NiAs-type MgS / DFT (PBEsol) / lowest optical-branch frequency at the BZ center (negative for an imaginary mode) 173.3 cm^-1 / average lattice thermal conductivity at 300 K 9.461 W/mK / κ<sub>L</sub> perpendicular to c at 300 K 8.924 W/mK / c-axis lattice thermal conductivity at 300 K 10.53 W/mK / Tr(κ<sub>L</sub>)/3 at 300 K with zero isotopic mass variance 9.873 W/mK
MgLa<sub>2</sub>TiO<sub>6</sub> in R-3, No. 148 / DFT (r2SCAN) / static dielectric constant 44.9; vs lab value: MgLa2TiO6 (P21/c): static permittivity 28.4 (powder, Hakki-Coleman microwave resonator)
Ba<sub>4</sub>SbTe<sub>2</sub>Cl in I4/mmm, No. 139 / r2SCAN+D3(BJ) (remark: doubtful) / average electron effective mass 0.39 m₀
InGaZnO<sub>4</sub> in R3m, No. 160, +1.5% [0001]/[11-20] shear strain / PBEsol on HSE06 bands + SOC / electron mobility (directional average, 300 K) 326.0 cm² V⁻¹ s⁻¹; vs lab value: InGaZnO4 (amorphous): electron mobility 2.5 cm²/(V s) (Hall mobility, low-quality film (low laser fluence), as deposited, 3-5e19 carriers per cm3)
NbVN<sub>2</sub> in P-6, No. 174 / DFT (r2SCAN) / D(E) averaged from about 0.4 eV below to about 0.4 eV above E<sub>F</sub> 0.168 states/eV per atom
In<sub>2</sub>BNSb<sub>2</sub> in Cm, No. 8 / hybrid DFT (HSE06) / atomic volume 21.7 Å^3/atom
ordered FrNaTe<sub>0.25</sub>Se<sub>0.75</sub> in I4mm, No. 107 / DFT (r2SCAN) / volumetric mass density 5.085 g/cm3 / mean NN distance 3.263 Å / a-axis length 7.243 Å / lattice parameter c 16.79 Å / mean separation ⟨d⟩ between tellurium and its 4 closest neighbors 3.117 Å / mean separation ⟨d⟩ between selenium and its 4 closest neighbors 2.979 Å
SnIn4Te7 in P-3m1 / rVV10 / c<sub>33</sub> 39.41 GPa / c<sub>44</sub> 6.96 GPa / Poisson's ratio from the Hill-averaged bulk and shear moduli 0.359
NbRuO4 in Cmmm / hybrid DFT (HSE06) (remark: doubtful: a missing or small moment may come from starting with too little spin, or none) / calculated band gap 0.00 eV
PtPd<sub>3</sub>Mn<sub>4</sub> in I4/mmm, No. 139, uniaxial [100] strain of -3.6% / DFT (PBEsol) (remark: doubtful) / strain energy 8.654 meV per atom
ordered Cd<sub>0.5</sub>Zn<sub>0.5</sub>SnAs<sub>2</sub> in I-4, No. 82, at 3 GPa / DFT (r2SCAN) / a-axis length 5.901 Å / lattice parameter c 11.76 Å / volumetric mass density 5.800 g/cm3 / mean NN distance 2.495 Å / minimum first-shell distance around Sn 2.584 Å / first-shell Sn bond distance (max.) 2.598 Å
Rb<sub>3</sub>P in P6/mmm, No. 191 / DFT (PBEsol) / atomic volume 52.9 Å^3/atom